First-principles data

DFT (r2SCAN) predicts that Ti2CSi MAX phase (remark: doubtful) has a DOS near E_F (about ±0.2 eV) of 0.363 states/eV per atom.

DFT (r2SCAN) predicts that orthorhombic HfRuGe in Pnma (-0.5% biaxial strain in the (100) plane) has a maximum first-shell Ru–neighbour separation r_max of 2.514 Å and a perpendicular strain ε_⊥ along the (100) normal of 0.414 %.

DFT (PBEsol) predicts that orthorhombic HfTaNbWSi2 in Amm2 has a formation enthalpy of -0.54 eV per atom.

DFT (PBEsol) gives orthorhombic HgZn3S2Se2 in Pmm2 a polycrystalline shear wave velocity of 2.106 km s⁻¹ and a Debye temperature from elastic constants of 250.2 K.

DFT (r2SCAN) predicts that tetragonal CaCoNiSi2 in P4_2/mmc has a DOS near E_F (about ±0.2 eV) of 0.690 states/eV per atom.

DFT (LDA) gives tetragonal TiO2 in I4_1/amd an average volume per atom of 23.6 A^3/atom. Experimentally, TiO2 (P42/mnm) has a volume of 10.40 Å³/atom (diffraction).

SevenNet-0 (machine-learned potential) gives Cs3SeO4F in I4/mcm a K_0 of 20 GPa.

evGW0@r2SCAN predicts that tetragonal Tl2MnSnTe4 in I-42m (+2% biaxial strain in the (001) plane) has a calculated E_g of 1.23 eV.

WC predicts that zinc-blende GaSb in F-43m (remark: doubtful: it includes the strain energy of another functional's geometry) has a relative energy vs. the wurtzite polymorph of -11.59 meV/atom.

r2SCAN+D3(BJ) gives rhombohedral CaS2C2O6F6 in R-3 (+2.4% biaxial strain in the (0001) plane) (remark: doubtful: the pseudopotential, basis or grid may have caused an error) a strain energy E_s of -0.695 meV/atom and a ⟨σ_∥⟩ (tension positive) of 0.201 GPa.

BEEF-vdW gives triclinic RuIrNi3Al5 in P-1 (P-1 order with 33% unlike pairs) a calculated E_g of 0.00 eV.

DFT (PBEsol) predicts that trigonal BaMgCu2P2 in P-3m1 (+3% biaxial strain in the (10-10) plane) has a DOS near E_F (about ±0.2 eV) of 0.136 states/eV per atom, a strain energy E_s of 12.96 meV/atom and a ⟨σ_∥⟩ (tension positive) of 3.688 GPa.

DFT (r2SCAN) predicts that BaAu2 in P6/mmm has a C13 of 32.46 GPa, a C33 of 52.87 GPa, a C44 of 20.55 GPa, a ν_H of 0.344, a longitudinal wave velocity of the polycrystalline aggregate of 2.696 km s⁻¹ and a polycrystalline shear wave velocity of 1.314 km s⁻¹.

MACE-MPA-0 (machine-learned potential) predicts that rhombohedral Sc2Ir3Sn2 in R3m has a K_0 of 144 GPa.

DFT (r2SCAN) gives Sc3Cu4 in I4/mmm a DOS near E_F (about ±0.2 eV) of 0.516 states/eV per atom, a spin polarization around the Fermi energy of 30.21 % and a max. atomic spin moment m_s of 0.337 μ_B.

PBEsol+DMFT predicts that orthorhombic Pd5SnAs2 in Immm (on the lattice of Ni5SnAs2) has a calculated E_g of 0.00 eV.